Ni3In (P63/mmc) was studied in mBEEF, where its computed band gap equals 0.00 eV. In experiments on Ni3In (P63/mmc), the band gap is 0 eV (a metal, no gap).

sodium aluminum sulfide (NaAlS₂) (I4̄2d) was studied in PET-OMat-S (machine-learned potential), where its average volume per atom equals 23.2 Å³ per atom.

Within DFT-LDA, iron magnesium selenide (FeMgSe) (P3̄m1) is found to have an average DOS within approximately ±0.2 eV of the Fermi level of 0.738 states/eV per atom, a DOS spin polarization near E_F of -64.25 % and a maximum site-projected spin moment of 2.257 μB.

Rh₄CuAl₃ intermetallic (Pmmm) (4.5 GPa) was studied in PET-OMAD-S (machine-learned potential), where its average volume per atom equals 12.6 Å³ per atom.

Within r2SCAN meta-GGA, BaNiO₈Te₂ (R3̄) is found to have a strong-absorption onset (α = 10 μm⁻¹) of 2.722 eV, a reflectivity at 589 nm of 15.21 %, a refractive index at 589 nm of 2.277, a k at 589 nm of 0.054, a refractive index at 193 nm of 1.887 and a k at 193 nm of 0.586.

Within DFT (PBEsol), SrCa2CuSi2O8 (P-3m1) is found to have a reflectivity at 589 nm of 10.70 %, a refractive index at 589 nm of 1.916, a k at 589 nm of 0.281, a refractive index at 193 nm of 2.437 and a k at 193 nm of 0.579.

AtI₃Si (Pmn2₁) (2 GPa) was studied in rev-vdW-DF2, where its CBM effective mass equals 0.60 mₑ.

Within HSE06+D3(BJ), C₅H₁₀N₂O₆ (P2₁) is found to have a computed band gap of 6.61 eV.

Sc₄FeCo intermetallic (P4/mmm) was studied in WC, where its magnetization M equals 0.11 Bohr magnetons per atom.

barium cobalt silicide (BaCo₂Si) (P6₃/mmc) (-3.6% isotropic strain within the (0001) plane) was studied in PBEsol+DMFT, where its max. long-lived d moment (PM state) equals 0.344 μB, its maximum instantaneous local moment of a d shell equals 1.369 μB and its quasiparticle mass enhancement equals 1.580.

rock-salt CdTe (Fm-3m) (+1.5% biaxial strain in the (110) plane, other dimensions held) was studied in r2SCAN meta-GGA, where its nearest-neighbor distance averaged over all atoms equals 3.065 Å, its shortest Cd–X distance (X in the first shell) equals 3.065 Å and its longest Cd bond length in the first coordination shell equals 3.088 Å.

Within DFT (PBEsol), Li₈Cu intermetallic (I4/mmm) (+2% isotropic strain within the (100) plane) is found to have an average volume per atom of 17.8 Å³ per atom.